When InS16Zn15 in P3m1 is calculated with GGA-PBEsol (remark: doubtful: the moment doesn't fit the electron count, so bands are partly filled on this k-mesh), the largest local magnetic moment (spin contribution) is 0.114 Bohr magnetons.
We ran GGA-PBE on a neutral O monovacancy (V_O) (site 3 of 4) in NbO10P2Ta in P4mm (cell size N_atoms = 28) (remark: doubtful) and found that its largest local magnetic moment (spin contribution) is 0.333 Bohr magnetons.
We ran GGA-PBE on the (11-20) surface of CaEu in P-6m2 (5.8 Å slab) and found that its largest local magnetic moment (spin contribution) is 7.163 Bohr magnetons.
When CuCr4AlTe8 in I-4m2 is calculated with AM05+U (remark: doubtful: the moment doesn't fit the electron count, so bands are partly filled on this k-mesh), the largest local magnetic moment (spin contribution) is 3.403 Bohr magnetons.
When Hf2NbO8V in I-4 is calculated with AM05, the largest local magnetic moment (spin contribution) is 1.765 Bohr magnetons.
We ran GGA-PBEsol on FeNaO2 in C2/m and found that its largest local magnetic moment (spin contribution) is 3.605 Bohr magnetons. When FeNaO2 (β, Pna21) is measured, the ordered moment is 4.2 μB (for Fe, 290 K).
We ran GGA-PBE on AgFeC2O6 in R-3 (remark: not the ground state) and found that its largest local magnetic moment (spin contribution) is 3.808 Bohr magnetons.
When a neutral Mo monovacancy (V_Mo) (next to 3 S and 3 Te) in Mo2STe3 in P3m1 (cell size N_atoms = 24) is calculated with DFT-LDA, the largest local magnetic moment (spin contribution) is 0.000 Bohr magnetons.
We ran GGA-PBEsol on AsCo8P3 in Pm and found that its largest local magnetic moment (spin contribution) is 0.152 Bohr magnetons and its ΔH_mix relative to Co2P (Pnma) and Co2As (Pnma) is 5.547 meV/atom.
When a neutral In monovacancy (V_In) (site 2 of 5) in AlIn5N6 in P3m1 (cell size N_atoms = 36) is calculated with r²SCAN (remark: doubtful), the largest local magnetic moment (spin contribution) is 0.596 Bohr magnetons.
When an isolated sheet of Bi2MnS2Te2 in R3m (layer count 2) is calculated with rev-vdW-DF2, the largest local magnetic moment (spin contribution) is 4.188 Bohr magnetons.
When RbGdS2 in R-3m is calculated with GGA-PBEsol, the largest local magnetic moment (spin contribution) is 6.776 Bohr magnetons.
We ran r²SCAN on a neutral Ga vacancy in GaAl2PAs2 in P3m1 (24-atom cell) and found that its largest local magnetic moment (spin contribution) is 0.216 Bohr magnetons.
We ran r²SCAN on Sb substituting for Te in K2Te in Fm-3m (1 in 8) and found that its largest local magnetic moment (spin contribution) is 0.297 Bohr magnetons.
We ran HSE on Br4CdFe in C2/m and found that its largest local magnetic moment (spin contribution) is 3.670 Bohr magnetons.
When CrSiTe3 in R-3 is calculated with DFT-LDA, the largest local magnetic moment (spin contribution) is 3.494 Bohr magnetons. When it is measured, the ordered moment is 2.86 μB (layered rhombohedral, single crystal, for Cr, 2 K, dc magnetization).
We ran GGA-PBEsol on a neutral Sr vacancy in SrTiO3 in R3m (35-atom cell) and found that its largest local magnetic moment (spin contribution) is 0.110 Bohr magnetons.
We ran r2SCAN+rVV10 on CoFe in R-3m and found that its largest local magnetic moment (spin contribution) is 3.045 Bohr magnetons. When CoFe (Pm-3m) is measured, the ordered moment is 2.9 μB (for Fe).
When NaCl-type NNd is calculated with GGA-PBE, the largest local magnetic moment (spin contribution) is 2.828 Bohr magnetons. In experiments on NNd (Fm-3m), the ordered moment is 2.69 μB (for Nd, powder neutron diffraction).
When FeO4Sb in Cmmm is calculated with r²SCAN, the largest local magnetic moment (spin contribution) is 3.943 Bohr magnetons.
When MnO4Sr2 in I4/mmm is calculated with PW91, the largest local magnetic moment (spin contribution) is 2.526 Bohr magnetons. As measured, it has an ordered moment of 2.42 μB (K2NiF4 type, for Mn, along c, neutron diffraction).
We ran DFT-LDA on the (11-20) surface of NaCrS2 in P-3m1 (7.0 Å film) and found that its largest local magnetic moment (spin contribution) is 2.854 Bohr magnetons.
We ran DFT-LDA on a neutral Si monovacancy (V_Si) (site 1 of 5) in Ge3Si5Sn4 in Cm (cell size N_atoms = 36) and found that its largest local magnetic moment (spin contribution) is 0.000 Bohr magnetons.
When O4TiV in Pmn2_1 is calculated with revTPSS, the largest local magnetic moment (spin contribution) is 0.898 Bohr magnetons.